First-principles data

Within PET-OMAD-S (machine-learned potential), Ca6As2Cl3Br3 (P4mm) is found to have an enthalpy of formation of -1.96 eV per atom.
Within rSCAN, a sheet of As2O3 is found to have an ionization potential (IP) of 6.40 eV.
PbSe (Fm-3m) (lattice fixed to that of SnSe) was studied in r²SCAN, where its Voigt-Reuss-Hill Poisson ratio ν_VRH equals 0.295, its longitudinal acoustic velocity (polycrystalline average) equals 3.680 km s⁻¹, its speed of sound (shear waves, polycrystal) equals 1.985 km s⁻¹ and its Debye temperature from elastic constants equals 219.3 K. Experimentally, unstrained PbSe (Fm-3m) has a transverse speed of sound of 1750 m/s (300 K, ultrasonic pulse-echo). Experimentally, unstrained PbSe (NaCl type, Fm-3m) has a longitudinal speed of sound of 3220 m/s. Experimentally, unstrained PbSe (cubic, Fm-3m) has a Debye temperature of 138 K (single crystal). Experimentally, unstrained PbSe (rock salt, Fm-3m) has a Poisson's ratio of 0.29 (ultrasonic sound velocity).
Sb2Se2Te (R-3m) (-1.5% [1-100] uniaxial strain, lateral dimensions fixed) was studied in HSE06@PBE, where its computed bandgap energy equals 0.39 eV.
Within LDA, rhombohedral graphite (C) (R-3m) (starting from R-3m structure 1) (remark: doubtful: it includes the strain energy of another functional's geometry) is found to have a total energy with respect to the diamond structure of 8.27 meV atom⁻¹.
Within r²SCAN, WSiC2 (P3m1) is found to have an enthalpy of formation of 0.14 eV per atom.
Within MACE-MPA-0 (machine-learned potential), AgGaTi2O6 (P4/mmm) (remark: without LO-TO splitting) is found to have a highest-frequency Γ mode without LO–TO splitting of 778 cm⁻¹.
Ga2AlSbAs2 (I-4m2) was studied in GGA-PBE, where its density ρ equals 4.721 g cm⁻³, its mean nearest-neighbour distance equals 2.534 Å, its a equals 4.180 Å, its length of lattice vector c equals 17.64 Å and its average nearest-neighbor distance at the 4-coordinate Sb site equals 2.639 Å.
Within GGA-PBE, m-HfO2 (uniaxially strained by +2% along [010]) (remark: doubtful) is found to have a hole conductivity effective mass (directional harmonic mean) of 2.678 m_e.
LaAl2Ge2 (P-3m1) (-0.75% biaxial strain in the (0001) plane) was studied in GGA-PBEsol, where its volume equals 21.8 Å3/atom. In experiments on unstrained LaAl2Ge2 (P-3m1), the volume is 22.43 Å³/atom (diffraction).
Within GGA-PBE, PdAuSn8 (C222) is found to have a volume of 25.6 Å3/atom.
HfMoC2 (R-3m) was studied in GGA-PBEsol, where its DOS within ~0.2 eV of EF equals 0.311 states/eV per atom and its mean Fermi speed equals 5.241 10⁵ m/s.
Within revPBE, A-type Y2O3 (ε_biax = +1% in the (0001) plane) is found to have a volume of 14.1 Å3/atom. As measured, unstrained Y2O3 (Ia-3) has a volume of 14.87 Å³/atom (diffraction).
Within MACE-MPA-0 (machine-learned potential), AlInO3 (R3c) is found to have an isotropic shear modulus μ (Hill approximation) of 91.25 GPa, an E_VRH of 231.6 GPa, a single-crystal elastic constant C11 of 344.3 GPa, a single-crystal elastic constant C12 of 148.3 GPa, a single-crystal elastic constant C13 of 84.71 GPa and a single-crystal elastic constant C33 of 231.5 GPa.
Within GGA-PBEsol, Ta2CrC3 (Immm) (-2% biaxial strain in the (001) plane) is found to have a volume of 10.1 Å3/atom.
Within GGA-PBEsol, YSc3Ni4Sb4 (P-43m) (at 12 GPa) is found to have an electron band mass of 0.74 m_e.
Within TPSS, In2AsSb (P-4m2) is found to have a volume of 32.5 Å3/atom.
Within r2SCAN+D4, ordered Mg0.2Zn0.8O (C2/m) (uniaxially strained by +2.25% along [001]) is found to have an electron band mass of 0.25 m_e.
Within LDA, Cu2SbCl (P3m1) is found to have a DOS within ~0.4 eV of EF of 0.345 states/eV per atom.
Within GGA-PBE, Mg2CdZn3O6 (P3m1) (remark: doubtful: it includes the strain energy of another functional's geometry) is found to have an enthalpy of formation of -1.72 eV per atom.
Within r²SCAN, Mg2Cd2SSeTe2 (Pmm2) (ε_biax = +0.5% in the (001) plane) is found to have an electron band mass of 0.18 m_e.
Within PET-OMAD-S (machine-learned potential), TiN (uniaxially strained by +1.5% along [111]) is found to have a ΔE vs. the undeformed cell of 2.286 meV atom⁻¹ and a stress along the uniaxial loading direction (positive for tension) of 5.225 GPa.
Within GGA-PBEsol, Li2CuSb (F-43m) is found to have a volume of 15.3 Å3/atom.
Within GGA-PBEsol, TiIrCoAl (P4mm) (remark: without LO-TO splitting) is found to have a highest-frequency Γ mode without LO–TO splitting of 417 cm⁻¹.
Pb5C4Ge (Imm2) was studied in GGA-PBEsol, where its DOS within ~0.2 eV of EF equals 0.108 states/eV per atom.
Within GGA-PBEsol, RbAlSiO4 (P63) (remark: doubtful) is found to have a hole conductivity effective mass (directional harmonic mean) of 1.926 m_e.
Hf2Zr3CN4 (R-3m) (under biaxial strain of +1% in the (0001) plane, other dimensions fixed) was studied in r²SCAN, where its DOS within ~0.2 eV of EF equals 0.316 states/eV per atom, its ΔE vs. the undeformed cell equals 4.358 meV atom⁻¹ and its mean in-plane stress σ∥ (positive = tensile) equals 5.999 GPa.
Within PET-MAD-S 1.6 (machine-learned potential), Pb3Si3N8 (R3) is found to have an enthalpy of formation of 0.14 eV per atom.
Within GGA-PBEsol, LuAgOS (I-4m2) is found to have a volume of 16.8 Å3/atom.
Within GGA-PBE, AgIn (P-6m2) (ε_biax = +2% in the (11-20) plane) is found to have a DOS within ~0.2 eV of EF of 0.300 states/eV per atom, a mean Fermi speed of 11.62 10⁵ m/s and a mean in-plane stress σ∥ (positive = tensile) of 0.690 GPa.
Within PW91, CrMnB8 (C2/m) (remark: doubtful: it includes the strain energy of another functional's geometry) is found to have an enthalpy of formation of -0.28 eV per atom.
SrVO2Se (P4/mmm) was studied in PET-OMat-S (machine-learned potential), where its volume equals 16.6 Å3/atom.